Computed values

C (carbon) in #166, freestanding sheet, 2 monolayers by rev-vdW-DF2 (remark: doubtful) => work function 4.4 eV [measured: C (graphene): work function 4.56 eV (monolayer, one layer, transferred onto Al2O3/Al foil, KPFM)]
N2SZr2 in #194, (11-20) facet, 3.6 Å thick by r²SCAN => electron affinity 4.1 eV
GaIn5N6 in #157, Pb_In center (site 2 of 2), 1 of 15 replaced by r²SCAN => lattice constant a 6.063 Å, lattice constant c 5.650 Å, mean distance from the doped site to its 4 nearest neighbours 2.269 Å, change in volume per atom 1.277 %
Cu3Sn in P63/mmc, (0001) surface, 6.5 Å film by PBE+D3 (remark: doubtful: it includes the strain energy of another functional's geometry) => surface energy 1.5 J/m²
ordered Hf0.5Zr0.5Se2 in #166, (11-20) facet, 7.4 Å thick by r²SCAN => work function 4.9 eV
HfSe2 in P-3m1, Sc substituting for Hf, under -1.5% of biaxial strain in the (0001) plane, 1 in 9 by rev-vdW-DF2 (remark: doubtful: it includes the strain energy of another functional's geometry) => substitution energy 0.0 eV
TiSi (titanium monosilicide) in #65, (100) facet, 9.0 Å thick by GGA-PBEsol => work function 3.9 eV
Al2As2GaP in #44 by PET-OMat-S (machine-learned potential) => volume 23 Å³ per atom
AsBaFZn in #129, neutral V_Zn center, 32-atom simulation cell, with respect to the elemental phases by r2SCAN+D4 (remark: doubtful: it includes the strain energy of another functional's geometry) => formation energy 2.0 eV
ordered Mg0.75Zn0.25O in #123, (110) facet, 10.6 Å thick by r2SCANh => ionization potential 5.5 eV
FeB-type HfSi in Pnma by GGA-PBE => formation energy -0.8 eV per atom [measured: formation enthalpy -34 kcal/mol (298 K, listed as formation energy)]
SSeSn2Te2, freestanding sheet by RPBE+D3 (remark: doubtful: it includes the strain energy of another functional's geometry) => formation energy -0.2 eV per atom
Al2SbAs in P-4m2, Pb substituting for Al, 1 in 16 by PET-OMAD-S (machine-learned potential) => substitution energy 1.2 eV
Sc2Te3 (scandium sesquitelluride) in #166 by PBE+D3(BJ) => volume 28 Å³ per atom [measured: Sc2Te3 (Fddd): volume 29.41 Å³/atom (298 K, diffraction)]
AlCu2InO4 in #164 by GGA-PBEsol => calculated smallest direct gap 1.373 eV
BaBi3Sb3Sr in #115 by GGA-PBEsol => density of states within about 0.4 eV of the Fermi level 0.571 states/eV per atom
CoRh, slab model of the (100) surface, film thickness ca. 8 Å, {0001} surface in the underlying hexagonal setting, Ru substitution at the outermost Co positions by GGA-PBEsol => work function 5.4 eV
VNbO5 in Pmc21 by vdW-DF2 (remark: doubtful: it relaxed to a cell whose proportions differ from the given one's by over 8%) => formation energy -2.7 eV per atom
ordered Hf0.2Ti0.8N in #166, neutral V_N center (site 2 of 3), 40-atom simulation cell, with respect to the elemental phases by GGA-PBEsol => formation energy 2.9 eV
MnO (manganous oxide) in #166, neutral V_Mn center, 28-atom supercell, O-rich conditions by GGA-PBEsol => formation energy -2.8 eV
In4S2SeTe in #156, neutral Cu_i center, -1.5% biaxial epitaxial strain on (0001) (ordered-phase indexing), 32-atom simulation cell, elemental phases as reference by r2SCAN+D3(BJ)+SOC (remark: doubtful: it includes the strain energy of another functional's geometry) => formation energy 1.6 eV
SSeSn in #12 by PBE+D3(BJ) => lattice constant a 13.45 Å, lattice constant b 3.754 Å, lattice constant c 6.481 Å, density 5.304 g/cm³, mean distance to the nearest neighbour 2.625 Å, β of the conventional cell 118.5 °
HfZrAs4 in Pmn21, (100) surface, 3.7 Å film by PET-OMat-S (machine-learned potential) => surface energy 0.8 J/m²
Ir3Ru in #221 by PBE+SOC => density of states within about 0.4 eV of the Fermi level 0.991 states/eV per atom